DFT results

HgF<sub>2</sub> (space group Pnma) was studied in WC, where its theoretical band gap E<sub>g</sub> equals 1.0 eV. Hf<sub>3</sub>NbC<sub>2</sub>Si<sub>2</sub> (space group P3m1) was studied in PET-OMat-S (machine-learned potential), where its ΔE<sub>f</sub> equals -0.8 eV atom⁻¹. Rb2TiBr2Cl4 (space group I4/mmm) was studied in DFT (r2SCAN), where its average high-frequency dielectric constant equals 3.301, its long-wavelength index of refraction (isotropic average) equals 1.817 and its birefringence n<sub>∥</sub> − n<sub>⊥</sub> relative to the optic axis equals 0.078. Pt<sub>2</sub>AgAu<sub>5</sub> (space group I4/mmm) (-3% axial strain along [110] at fixed cross-section) was studied in DFT (PBEsol), where its lowest optical-branch frequency at the BZ center (negative for an imaginary mode) equals 63.58 cm^-1. La4CuAl (space group P4/mmm) was studied in DFT (PBEsol) (remark: doubtful), where its mean density of states in a window of roughly ±0.2 eV centred on E<sub>F</sub> equals 1.042 states/eV per atom. AgAuIn<sub>2</sub>Bi<sub>2</sub> (space group F222) was studied in hybrid DFT (HSE06) (remark: doubtful: it relaxed to a cell whose proportions differ from the given one's by over 8%), where its ΔE<sub>f</sub> equals 0.0 eV atom⁻¹. Within PET-MAD-S 1.6+D3(BJ) (machine-learned potential), AlAsSiS (space group P3m1) is found to have a VRH shear modulus G of 23.35 GPa, an E<sub>VRH</sub> of 58.07 GPa, an elastic stiffness constant C<sub>11</sub> of 129.9 GPa, an elastic stiffness constant C<sub>12</sub> of 32.53 GPa, an elastic stiffness constant C<sub>13</sub> of 14.40 GPa and an elastic stiffness constant C<sub>33</sub> of 33.47 GPa. ScInS<sub>2</sub> (space group R-3m) was studied in hybrid DFT (HSE06), where its ΔE<sub>f</sub> equals -1.4 eV atom⁻¹. Within DFT (PBEsol), YTe (space group P4/nmm) (lattice parameters set to ScTe values) is found to have a mean density of states in a window of roughly ±0.2 eV centred on E<sub>F</sub> of 0.453 states/eV per atom, an average electron speed at the Fermi level of 5.868 10⁵ m/s, an intraband plasma frequency ω<sub>p</sub> (isotropic average) of 4.273 eV, an unscreened plasma energy in the basal plane of 4.840 eV, an unscreened plasma frequency along c of 2.814 eV and an orientationally averaged ρλ figure of merit of 16.95 10⁻¹⁶ Ω m². Within r²SCAN+D3(BJ), Rb<sub>2</sub>HfIBr<sub>5</sub> (space group I4mm) (remark: without LO-TO splitting) is found to have a highest phonon wavenumber at q = 0 (without LO–TO splitting) of 203 cm^-1. Within BEEF-vdW, ordered LaTe<sub>0.5</sub>S<sub>0.5</sub> (space group P6<sub>3</sub>/mmc) is found to have a lowest optical-branch frequency at the BZ center (negative for an imaginary mode) of 32.52 cm^-1. ScSbSe<sub>3</sub> (space group P2<sub>1</sub>/m) was studied in DFT (r2SCAN), where its average Sb-site bond length (6 nearest neighbors) equals 2.949 Å. Within vdW-DF3-opt2, RbAuH2I4 (space group I222) is found to have a ΔE<sub>f</sub> of -0.6 eV atom⁻¹. LiSrAs (space group P63/mmc) was studied in SOGGA11, where its V/N equals 24 Å^3/atom. In experiments on LiSrAs (Pnma), the volume is 23.13 Å³/atom (295 K, diffraction). Within DFT (r2SCAN), Na2ZnPbSeS3 (space group Cm) is found to have a ΔE<sub>f</sub> of -0.8 eV atom⁻¹. SbSI (space group C2/m) was studied in DFT (LDA), where its V/N equals 28 Å^3/atom. In experiments on SbSI (Pnma), the volume is 29.49 Å³/atom (diffraction). Within PET-OMat-S (machine-learned potential), Mg<sub>2</sub>Cd<sub>5</sub>Te<sub>7</sub> (space group Imm2) is found to have a VRH shear modulus G of 12.44 GPa, an E<sub>VRH</sub> of 33.36 GPa, a Poisson's ratio (Hill) of 0.341, an isotropic aggregate V<sub>P</sub> of 3.220 km/s, an aggregate shear-wave velocity V<sub>S</sub> of 1.580 km/s and a θ<sub>D</sub>^el of 160.3 K. Within hybrid DFT (HSE06), cubic perovskite BaMoO<sub>3</sub> (under uniaxial strain of -2% in the [111] direction) is found to have a mean density of states in a window of roughly ±0.2 eV centred on E<sub>F</sub> of 0.316 states/eV per atom, an energy relative to the unstrained structure of 3.734 meV atom⁻¹ and a uniaxial stress (tension positive) of -4.680 GPa. Within PET-OMAD-S (machine-learned potential), Ta<sub>4</sub>ZrNbW<sub>2</sub>Co<sub>4</sub> (space group Amm2) ((001) in-plane biaxial strain of -0.75%) (remark: without LO-TO splitting) is found to have a highest phonon wavenumber at q = 0 (without LO–TO splitting) of 304 cm^-1. Within HSE12, YGe (space group P2<sub>1</sub>/m) is found to have a V/N of 23 Å^3/atom. WMnFeAl (space group F-43m) ((001) in-plane biaxial strain of -1%) was studied in hybrid DFT (HSE06), where its lowest optical-branch frequency at the BZ center (negative for an imaginary mode) equals 189.8 cm^-1. Mg<sub>3</sub>YCu<sub>4</sub> (space group P4/mmm) was studied in DFT (PBEsol) (remark: without LO-TO splitting), where its highest phonon wavenumber at q = 0 (without LO–TO splitting) equals 278 cm^-1. Within DFT (PBEsol), NaLuRuH<sub>6</sub> (space group F-43m) (applied [110]–[001] shear of +6.75%) is found to have a theoretical minimum direct band gap of 2.540 eV. Within DFT (PBEsol), Al<sub>2</sub>SSe<sub>2</sub> (space group Cc) (lattice parameters set to Ga<sub>2</sub>SSe<sub>2</sub> values) is found to have a total (electronic + ionic) dielectric constant of 9. TiZn<sub>2</sub>Si (space group P4/mmm) was studied in r²SCAN+D3(BJ)-ATM, where its theoretical band gap E<sub>g</sub> equals 0.0 eV. CoInO4 (space group P21/c) (on the lattice of IrInO4) was studied in DFT (r2SCAN) (remark: without LO-TO splitting), where its highest phonon wavenumber at q = 0 (without LO–TO splitting) equals 603 cm^-1. ZnIn<sub>4</sub>Sb<sub>4</sub>S (space group R3m) was studied in HISS, where its theoretical band gap E<sub>g</sub> equals 0.6 eV. ordered Rb<sub>0.5</sub>K<sub>1.5</sub>Po (space group P-4m2) was studied in PET-MAD-S 1.6 (machine-learned potential), where its ΔE<sub>f</sub> equals -1.1 eV atom⁻¹. In<sub>2</sub>Te<sub>5</sub> (space group I4/m) (-4.5% biaxial strain in (001), no Poisson relaxation) was studied in DFT (PBEsol), where its theoretical band gap E<sub>g</sub> equals 0.3 eV. Within DFT (PBEsol), ordered Mg<sub>0.2</sub>Hg<sub>0.8</sub>S<sub>0.6</sub>Te<sub>0.4</sub> (space group R3m) (remark: without LO-TO splitting) is found to have a highest phonon wavenumber at q = 0 (without LO–TO splitting) of 281 cm^-1. Within optB88-vdW, YVN2 (space group R-3m) is found to have a ΔE<sub>f</sub> of -1.5 eV atom⁻¹. KCd2InSe4 (space group I-42m) (+3% biaxial strain in the (001) plane, other dimensions held) was studied in MACE-MPA-0 (machine-learned potential), where its lowest optical-branch frequency at the BZ center (negative for an imaginary mode) equals 42.03 cm^-1.